DFT-r2SCAN gives ZnMnSn2O6 (R3, no. 146) a volume of 11.7 Å³ per atom.
DFT-r2SCAN gives NaAuIn2 (Cmcm) a volume of 23.1 Å³ per atom.
DFT-r2SCAN gives Zr5NiSb9 (P4/n, no. 85) a volume of 23.1 Å³ per atom.
DFT-r2SCAN predicts that scheelite-type CaMoO4 (I41/a) has a volume of 12.9 Å³ per atom. When it is measured, the volume is 12.98 Å³/atom (diffraction).
DFT-r2SCAN gives Bi3ZrGe6O18 (P3) a volume of 14.6 Å³ per atom.
DFT-r2SCAN gives Ta4In (R-3m, no. 166) a volume of 18.7 Å³ per atom.
DFT-r2SCAN gives Ti3NbAl2 (P-3m1, no. 164) a volume of 16.6 Å³ per atom.
r2SCAN+rVV10 gives SrZn2O3 (Immm, no. 71) a volume of 12.2 Å³ per atom.